First-principles data

1. Cr₇Ge (space group Pm-3, No. 200), +1% isotropic strain within the (001) plane: PET-OMat-S (machine-learned potential) (remark: without LO-TO splitting) top optical phonon 312 cm-1
2. VNi₅ (space group Cmmm, No. 65): MS0 (remark: doubtful: it includes the strain energy of another functional's geometry) energy of formation -0.12 eV/atom
3. In₅AlP₃As₃ (space group P3m1, No. 156): SCAN (remark: doubtful: it includes the strain energy of another functional's geometry) energy of formation -0.36 eV/atom
4. Cs₂BaMnBr₆ (space group P-3m1, No. 164), cell parameters taken from Cs₂SrMnBr₆: HSE06 largest spin moment on one atom 4.669 μB
5. BaLu₂Se₃ (space group P-3m1, No. 164): PBEsol elastic constant C33 97.88 GPa, elastic constant C44 59.49 GPa, Poisson's ratio (Hill average) 0.277, longitudinal speed of sound in a polycrystal 3.797 km/s, transverse speed of sound in a polycrystal 2.107 km/s, elastic Debye temperature 239.3 K
6. Ta₃Zn (space group Pm-3n, No. 223): HSEsol bulk modulus 194 GPa
7. Na₂In₂SiGe₃O₁₂ (space group P1, No. 1): LDA hole mass (harmonic mean over directions) 2.825 m_e
8. CoGaGe (space group F-43m, No. 216): LDA lowest optical phonon at the zone centre (negative if imaginary) 189.5 cm⁻¹
9. RuNO₂F₆ (space group Cmmm, No. 65), pressurized to 3 GPa: rVV10 (remark: doubtful: it relaxed to a cell whose proportions differ from the given one's by over 8%) net moment 0.30 μB/atom
10. Ag₂CdSnTe₄ (space group I-42m, No. 121): HSE06 calculated smallest direct gap 0.614 eV, hole mass (harmonic mean over directions) 0.173 m_e
11. Ca₂CdS₃ (space group Immm, No. 71): PBEsol volume 22.8 Å³/atom
12. ZrNbGe2Sb2 (space group P4mm): PBEsol volume 19.6 Å³/atom
13. MgBeGe₂As₄ (space group I-4, No. 82): PBEsol volume 22.1 Å³/atom
14. Ag₈SF₆ (space group R-3, No. 148): PBEsol bulk modulus 75 GPa
15. ScZr₂Al (space group P4/mmm, No. 123): optPBE-vdW density of states within about 0.2 eV of the Fermi level 1.007 states/eV per atom
16. Ba₂Au (space group Fm-3m, No. 225): PBEsol bulk modulus 24 GPa
17. Rh4Sn3Pb5 (space group P-43m), +1.2% uniaxial strain along [110]: SevenNet-l3i5 (machine-learned potential) lowest optical phonon at the zone centre (negative if imaginary) 29.03 cm⁻¹
18. NbRuIrCo (space group Pmmm, No. 47), +1.6% isotropic strain within the (001) plane: vdW-DF-C09 lowest optical phonon at the zone centre (negative if imaginary) 139.0 cm⁻¹
19. SnGe (space group P3m1, No. 156): AM05 lowest optical phonon at the zone centre (negative if imaginary) 34.96 cm⁻¹
20. ZrSHCl (space group R3m, No. 160), -2.4% strain applied along the [1-100] axis: PET-OMat-S+D3(BJ) (machine-learned potential) lowest optical phonon at the zone centre (negative if imaginary) 184.4 cm⁻¹
21. B19 VPt (space group Pmma): MEAM (force field) (remark: without LO-TO splitting) top optical phonon 334 cm-1
22. Nb₆IrAl (space group Pm-3, No. 200): PBEsol (remark: without LO-TO splitting) top optical phonon 306 cm-1
23. trigonal Se (space group P3₁21, No. 152), +4.5% isotropic strain within the (0001) plane: r2SCAN+D3(BJ) volume 29.0 Å³/atom; vs lab value: unstrained Se (P3121): volume = 26.10 Å³/atom (diffraction)
24. Cs₃Ta₂BiO₉ (space group P-3m1, No. 164): MACE-MPA-0 (machine-learned potential) (remark: without LO-TO splitting) top optical phonon 666 cm-1